Simulation summary

[r2SCAN] fergusonite LaNbO4 [C2/c]: lattice parameter along the a axis = 7.390 Å, cell parameter along the b axis = 11.56 Å, unit-cell parameter c = 5.235 Å; vs expt.: a = 7.358, b = 11.538, c = 5.213 Å (single crystal, single-crystal X-ray diffraction, on the paper's own axes)
[r2SCAN] HfPd4In3 [I4/mmm], (1 0 0) surface, 4.6 Å film: mean nearest-neighbour distance = 2.721 Å, slab thickness d between the centres of the outermost atoms = 2.928 Å, shortest interatomic distance d_min = 2.587 Å
[HSE06] Hf2TiInN [P4/mmm], neutral Ti-on-In antisite, 30-atom cell: theoretical E_gap (HOMO-LUMO) = 0.000 eV
[r2SCAN] PtAu [P4/nmm], neutral gold-site vacancy (V(Au)), 36-atom cell: average DOS within approximately ±0.4 eV of the Fermi level = 0.845 states/eV per atom